How well do first-principles methods describe Heusler Cu2NiSn?

Lattice constant a: calculated: PBE0 6.03 Å; r2SCAN+rVV10 5.973 Å; vdW-DF2 6.302 Å; AM05 5.97 Å; vdW-DF3-opt2 6.031 Å; DFT-r2SCAN 5.998 Å; DFT-PBEsol 5.976 Å; DFT-HSE06 6.035 Å; optB86b-vdW 6.028 Å; MS2 5.991 Å; RPBE 6.143 Å; DFT-PBE 6.079 Å; DFT (LDA) 5.906 Å; HSEsol 5.961 Å | experiment: 5.92 Å (Cu2AlMn type (L21)); 5.958 Å (Cu2MnAl type); 5.966 Å
Volume: calculated: DFT-HSE06 13.74 Å³/atom; DFT (LDA) 12.88 Å³/atom; vdW-DF3-opt2 13.71 Å³/atom; PET-OMat-S (machine-learned potential) 13.9 Å³/atom; rev-vdW-DF2 13.77 Å³/atom; DFT-r2SCAN 13.53 Å³/atom; PET-OMATPES (a learned potential that was trained on r2SCAN), at its own relaxed structure and not DFT's 13.49 Å³/atom; PBE0 13.7 Å³/atom; AM05 13.3 Å³/atom; r2SCAN+D4 13.33 Å³/atom; DFT-PBE 14.05 Å³/atom; DFT-PBEsol 13.35 Å³/atom; PET-OMat (a learned potential that was trained on PBE), at its own relaxed structure and not DFT's 13.9 Å³/atom; BEEF-vdW 14.37 Å³/atom | experiment: 13.26 Å³/atom (diffraction)